Simulation summary

formula	space group	case	method	remark	result	expt.
α-Al4C4Si	-	at a pressure of 4.5 GPa	GLLB-SC	-	average electron effective mass 0.35 m_0	-
AlGaN2	P3m1	ordering with P3m1 symmetry, 38% of pairs unlike	DFT-r2SCAN	-	volume 10.9 Å³/atom	-
GaMn2Ru	P4/mmm	-	r²SCAN+SOC	not the ground state	electronic density of states near the Fermi level (within about 0.2 eV) 0.795 states/eV per atom; largest local magnetic moment (spin contribution) 3.394 Bohr magnetons; highest atom-resolved orbital moment m_L in absolute value 0.009 Bohr magnetons	-
F2NiO6Te2	P-3	fixed PtTe2O6F2 cell	rev-vdW-DF2	-	magnetic moment 0.18 μ_B/atom	-
Hf3P4Ti	P-3m1	-	LAK	-	calculated band gap 0.00 eV	-
Ge7Si5	Pm	-	PET-MAD-S 1.6 (machine-learned potential)	-	compression modulus 74 GPa	-
MoS4Sn	Cm	-	r²SCAN+rVV10	without LO-TO splitting	highest Γ-point phonon frequency 434 cm^-1	-
CoNi6PtSi8	Pm	-	DFT-PBEsol	-	volume 12.2 Å³/atom	-
AsCaMgPSr	Cmc21	-	PET-OMAD-S+D3(BJ) (machine-learned potential)	without LO-TO splitting	highest Γ-point phonon frequency 358 cm^-1	-
Hg3MgSe2Te2	Cmm2	-	WC	-	volume 31.9 Å³/atom	-
MnTe	P63/mmc	-	DFT-PBEsol	not the ground state	volume 20.8 Å³/atom	MnTe (Fm-3m): volume 26.73 Å³/atom (diffraction)
AgBa2Pt3Sn4	P-4m2	-	AM05	-	electronic density of states near the Fermi level (within about 0.2 eV) 0.496 states/eV per atom	-
MoW	Fd-3m	-	r²SCAN+SOC	-	electronic density of states near the Fermi level (within about 0.2 eV) 0.471 states/eV per atom	-
PbZn7O8	P3m1	-	DFT-r2SCAN	-	hole effective mass (harmonic mean over directions) 2.612 m_0	-
B4CaO7	Cmcm	+3.6% (001) biaxial strain	HSE06+BSE	-	refractive index at 589 nm including excitonic effects 1.789	-
Sr4In2Zn6Sn3Ge5	Fmm2	on the lattice of Sr4In2Au6Sn3Ge5	DFT-PBEsol	doubtful	electronic density of states near the Fermi level (within about 0.4 eV) 0.354 states/eV per atom	-
Na2NiO2	Immm	-	DFT-PBEsol	-	volume 12.2 Å³/atom	Na2NiO2 (Cmc21): volume 11.84 Å³/atom (diffraction)
C2HgN2Se2	C2/m	at a pressure of 1 GPa	TM	-	hole effective mass (harmonic mean over directions) 1.006 m_0	-
TaV3Pd4	Pmm2	-	PET-OMAD-S (machine-learned potential)	doubtful	configurational energy (I4mm ordering taken as zero) -10.10 meV/atom	-
Co4Ir3Ru	C2/m	parallel spins	DFT-PBEsol	-	unit-cell parameter a 16.59 Å; lattice constant b 2.620 Å; lattice constant c 4.538 Å; calculated density 15.45 g/cm3; nearest-neighbor distance averaged over all atoms 2.550 Å	-
H8Si	I-4m2	-	vdW-DF-C09	-	volume 11.7 Å³/atom	-
C5H7N11O6	P-1	at a pressure of 2 GPa	HSE06+D3(BJ)	doubtful: the cell isn't fully relaxed	volume 9.1 Å³/atom	C5H7N11O6 (P-1) at ambient pressure: volume 9.97 Å³/atom (150 K, diffraction)
Sr2Zn3Al5	P-4m2	+1.5% biaxial strain in the (110) plane	DFT-r2SCAN	-	unit-cell parameter a 4.350 Å; lattice constant c 11.32 Å; calculated density 3.925 g/cm3; nearest-neighbor distance averaged over all atoms 2.767 Å; smallest first-neighbour distance of aluminum 2.610 Å; distance from Al to its farthest first-shell neighbor 2.701 Å	-
Al3CoRu2	Cmmm	-	SevenNet-0 (machine-learned potential)	-	lowest ω_opt(Γ) (< 0 if imaginary) 85.27 cm^-1	-
PdSeSr	I41md	-	vdW-DF2	-	volume 26.4 Å³/atom	-
1T-NbS2	P-3m1	-	DFT (LDA)	-	formation energy per atom -1.17 eV per atom	NbS2 (phase not stated): formation enthalpy -356 kJ/mol, or -1.23 eV/atom (298.15 K)
Ga2SSb2Se5	Cm	-	PET-MAD-S 1.6+D3(BJ) (machine-learned potential)	-	volume 24.1 Å³/atom	-
CoPSe	P21/c	+1.2% biaxial strain in the (100) plane	DFT-PBEsol	-	E(ε) − E(0) 4.728 meV/atom; average in-plane normal stress (+ tensile, − compressive) 4.366 GPa	-
BMn2	I4/mcm	+3% (001) biaxial strain	DFT-PBEsol	-	electronic density of states near the Fermi level (within about 0.2 eV) 0.804 states/eV per atom; E(ε) − E(0) 28.06 meV/atom; average in-plane normal stress (+ tensile, − compressive) 17.43 GPa	-
F6SiSr	R-3	fixed SrGeF6 cell	DFT (LDA)	doubtful: it relaxed to a cell whose proportions differ from the given one's by over 8%	hole effective mass (harmonic mean over directions) 5.347 m_0	-
AgAlBaH6	F-43m	-	DFT-PBEsol	-	calculated band gap 0.00 eV	-
GeMn2Rh3	P-3m1	-	DFT-r2SCAN	-	calculated band gap 0.00 eV	-